Simulation summary

[PBEsol] tetragonal zinc(II) fluoride, +2% isotropic strain within the (001) plane (remark: without LO-TO splitting): highest optical phonon frequency at Γ = 486 1/cm [observed: unstrained ZnF2 (P42/mnm): highest zone-centre phonon 522 cm⁻¹ (polarized Raman scattering at room temperature)]
[PBE0@PBE] NaLiS in F-43m: calculated Eg = 4.9 eV
[PBEsol] γ-titanium monoaluminide in P4/mmm (remark: without LO-TO splitting): highest optical phonon frequency at Γ = 307 1/cm
[PBEsol] ordered Ga0.5Al0.5N in P4/mmm, +0.75% [110] uniaxial strain: lattice parameter along the a axis = 2.936 Å, unit cell dimension c = 4.137 Å, density = 5.806 g/cm^3, mean NN distance = 2.066 Å, smallest first-neighbour distance of gallium = 2.066 Å, distance from Ga to its farthest first-shell neighbor = 2.086 Å
[LDA] WC-type niobium(III) nitride, -2% [11-20] uniaxial strain: calculated Eg = 0.0 eV [observed: unstrained NbN (phase not stated): band gap 0 eV (a metal, no gap)]
[PBEsol+D3] Cd2PbS3 in I-4m2: softest optical mode frequency at q = 0 (negative if unstable) = 12.72 1/cm
[PBE] KF in Fm-3m, at 10 GPa: Hill-averaged Poisson ratio = 0.362 [observed: KF (Fm-3m) at ambient pressure: Poisson's ratio 0.28]
[PBEsol] TiMo2 in P-3m1 (remark: without LO-TO splitting): highest optical phonon frequency at Γ = 255 1/cm
[MACE-MPA-0 (machine-learned potential)] TaWMoRh in F-43m: polycrystalline longitudinal elastic wave velocity vl = 4.981 km s⁻¹, transverse wave speed cT in a polycrystalline solid = 1.933 km s⁻¹, Debye temperature from elastic constants = 259.4 K
[GW (G0W0@PBE)] rock-salt barium monoselenide, -1% isotropic strain within the (001) plane: calculated Eg = 3.0 eV [observed: unstrained BaSe (Fm-3m): band gap 3.58 eV]
[PBEsol] Zr4CN3 in Pm-3m: electronic DOS in a window of about ±0.2 eV centered on the Fermi energy = 0.290 states/eV per atom, G_VRH = 175.5 GPa, isotropic Young's modulus in the Voigt–Reuss–Hill (VRH) scheme = 430.3 GPa, elastic stiffness coefficient c11 = 574.3 GPa, elastic stiffness coefficient c12 = 105.8 GPa, elastic stiffness coefficient c44 = 144.4 GPa
[PBEsol] magnesium monoxide: G_VRH = 124.9 GPa, isotropic Young's modulus in the Voigt–Reuss–Hill (VRH) scheme = 296.4 GPa, elastic stiffness coefficient c11 = 292.0 GPa, elastic stiffness coefficient c12 = 90.36 GPa, elastic stiffness coefficient c44 = 144.2 GPa [observed: shear modulus 129.4 GPa (periclase, 298 K, Voigt-Reuss-Hill average), Young's modulus 320 GPa (cubic), C11 296.7 GPa (rocksalt (cubic periclase), single crystal, 300 K, Brillouin light scattering), C12 96.5 GPa (rock salt, single crystal, 293 K), C44 156.1 GPa]
[PBEsol] gallium monoarsenide: G_VRH = 42.90 GPa, isotropic Young's modulus in the Voigt–Reuss–Hill (VRH) scheme = 106.6 GPa, elastic stiffness coefficient c11 = 108.8 GPa, elastic stiffness coefficient c12 = 49.30 GPa, elastic stiffness coefficient c44 = 54.80 GPa, highest Gamma-point phonon wavenumber of the calculated cell = 262.3 1/cm [observed: shear modulus 48.7 GPa, Young's modulus 117 GPa, C11 118.8 GPa (single crystal, 293 K, ultrasonic), C12 53.8 GPa (zinc blende, 300 K), C44 59.4 GPa (zincblende, single crystal, pure)]
[PW91] ordered Sn0.5Ge0.5O2 in I-4m2: calculated min. direct gap = 1.890 eV
[PBE] LaLiGe in P63mc (remark: doubtful: it includes the strain energy of another functional's geometry): formation energy per atom = -0.7 eV/atom
[PBE] LiZnF3 in Pm-3m: formation energy per atom = -2.4 eV/atom